First-principles data

[DFT (PBEsol)] Ta3Al (Pm-3n): V/N = 17.1 Å³/atom
[optB88-vdW] WMo3S8 (Imm2), ε_biax = -1.5% in the (010) plane: V/N = 18.2 Å³/atom
[DFT (PBE)] CsO3Cl (R3m), ε_biax = -1.5% in the (11-20) plane: V/N = 21.1 Å³/atom [measured: unstrained CsO3Cl (R3m): volume = 19.67 Å³/atom (298 K, diffraction)]
[DFT (PBE)] CuInAl (Fmmm): V/N = 17.7 Å³/atom
[r2SCAN meta-GGA] InVO4 (Cmmm): V/N = 11.2 Å³/atom [measured: InVO4 (Cmcm): volume = 13.53 Å³/atom (diffraction)]
[PET-OMat-S+D3(BJ) (machine-learned potential)] CdZnTe2 (P3m1): V/N = 31.4 Å³/atom
[DFT-LDA] Pb4P2S5Te2 (R-3m): V/N = 24.0 Å³/atom
[DFT (PBEsol)] GaAl3AsSb3 (Cm), +1% biaxial strain in the (100) plane: V/N = 27.9 Å³/atom
[r2SCAN meta-GGA] Hf3Cu4Ge2 (P-62m): V/N = 15.3 Å³/atom
[DFT (PBEsol)] FeCoB (Ima2), -1.5% biaxial strain in the (001) plane: V/N = 8.4 Å³/atom
[PET-OMAD-S (machine-learned potential)] PdSe (Fm-3m): V/N = 17.5 Å³/atom [measured: PdSe (P42/mbc): volume = 19.50 Å³/atom (153 K, diffraction)]
[DFT (PBE)] Al4Ga3As7 (R3m), ordered R3m structure with 14% unlike-atom pairs: V/N = 23.6 Å³/atom
[r2SCAN meta-GGA] RbV2O5 (Pmmn): V/N = 15.5 Å³/atom
[SevenNet-0+D3(BJ) (machine-learned potential)] ZrSi2O6 (C222), +1.2% biaxial strain in the (001) plane: V/N = 17.6 Å³/atom
[DFT (PBEsol)] SrBiO2I (Cmcm): V/N = 22.5 Å³/atom [measured: volume = 22.80 Å³/atom (diffraction)]
[DFT (PBEsol)] TiGeSi (Fdd2), [010] axis strained uniaxially by +1%: V/N = 14.7 Å³/atom
[PW91] LaPd5 (P6/mmm): V/N = 18.8 Å³/atom [measured: volume = 17.97 Å³/atom (diffraction)]
[DFT (PBEsol)] ZrWMo4N6 (P3m1), [1-100] axis strained uniaxially by +1.5%: V/N = 10.2 Å³/atom
[DFT (PBE)] Zr4CdGeC2 (P-6m2): V/N = 17.5 Å³/atom
[DFT (PBEsol)] RbCuAlN2 (P-4m2), +1.5% biaxial strain in the (001) plane: V/N = 16.9 Å³/atom
[PET-MAD-S 1.6 (machine-learned potential)] YInGa4Al2N8 (Cm): V/N = 12.3 Å³/atom
[CHGNet 0.3.0 (machine-learned potential)] YTi4Cu3O12 (Im-3), [111] axis strained uniaxially by +0.8%: V/N = 10.5 Å³/atom
[GFN1-xTB (tight binding)] Si2CGe (I-42d), ε_biax = +1% in the (001) plane: V/N = 16.3 Å³/atom
[PET-MAD-S 1.6 (machine-learned potential)] TaMoC2 (R-3m): V/N = 10.7 Å³/atom
[PBE+D3(BJ)] BeZnSeTe (P3m1), +0.75% biaxial strain in the (0001) plane: V/N = 22.4 Å³/atom
[rVV10] Mn2Co4SiSb (R-3m): V/N = 12.6 Å³/atom
[DFT (PBE)] CuAlCr4S8 (F-43m): V/N = 17.6 Å³/atom
[DFT (PBE)] BaCaF2Cl2 (R-3m), at 1 GPa: V/N = 23.9 Å³/atom
[DFT (PBE)] Na12Au2CuAgO8 (Amm2): V/N = 18.3 Å³/atom
[DFT (PBE)] rock-salt TiN: V/N = 9.6 Å³/atom [measured: volume = 9.49 Å³/atom (diffraction)]
[revPBE] rutile TiO2 (P42/mnm), [001] axis strained uniaxially by +3%: V/N = 10.9 Å³/atom [measured: unstrained TiO2 (P42/mnm): volume = 10.39 Å³/atom (diffraction)]
[PET-OMAD-S (machine-learned potential)] CrN (P-6m2), ε_biax = -1.2% in the (11-20) plane: V/N = 7.7 Å³/atom [measured: unstrained CrN (Fm-3m): volume = 8.92 Å³/atom (diffraction)]